C14 HfMn2 (P63/mmc)
functional: rVV10
cell parameter a: 4.915 Å
cell length c: 8.175 Å
lab value: a = 5.007, c = 8.237 Å (MgZn2 type (C14))

CaNb2O6 (Pbcn), on the r2SCAN structure
functional: B3LYP
calculated band-gap energy: 5.65 eV

β-HfB2O5
functional: optB86b-vdW
cell parameter a: 4.390 Å
lattice parameter b: 6.927 Å
cell length c: 8.994 Å
unit-cell angle β: 90.76 deg
lab value: a = 4.384, b = 6.905, c = 8.973 Å (X-ray diffraction, on the paper's own axes)

NaCl-type YbP
functional: r2SCAN+D3
cell parameter a: 5.570 Å
lab value: a = 5.542 Å (rock salt (NaCl type), single crystal, 300 K, X-ray diffraction)